Compound, Symmetry, Case, expt., Theory, Remark, Result
CoPd3Si4, "Pm, No. 6", -, -, OFR2, -, density of states within about 0.4 eV of the Fermi level 0.281 states/eV per atom
Ba2In, "Pnma, No. 62", "(010) surface, 8.8 Å slab", -, DFT-PBEsol, -, density of states within about 0.2 eV of the Fermi level 1.159 states/eV per atom
BiSeI, "P21/m, No. 11", -, "BiSeI (Pnma): band gap 1.31 eV (single crystal, optical measurement)", MS1, -, calculated widest gap near the Fermi level 1.497 eV; calculated gap between filled and empty levels 1.497 eV
Si4CGe3, "P-4m2, No. 115", "v_C×, vs. pure elements, 64 atoms/cell", -, DFT-HSE06, doubtful: it includes the strain energy of another functional's geometry, formation energy 0.41 eV
Nb3S4, "P-3m1, No. 164", "Sb_Nb (site 1 of 2), 1/12 substitution", -, PET-OMat-S (machine-learned potential), doubtful: it includes the strain energy of another functional's geometry, substitution energy 3.75 eV
CrWCN, "P3m1, No. 156", "(11-20) surface, 4.2 Å slab", -, PBEsol+SOC, -, surface energy 3.39 J/m²
V2MoCr, "P4/mmm, No. 123", "(110) surface, 8.4 Å slab", -, DFT-r2SCAN, -, work function 4.71 eV
La2ZnO2, "I4/mmm, No. 139", "S_O, 1/10 substitution", -, DFT-r2SCAN, -, lattice constant a 4.216 Å; lattice constant c 12.87 Å; mean distance from the doped site to its 4 nearest neighbours 2.684 Å; change in volume per atom 4.055 %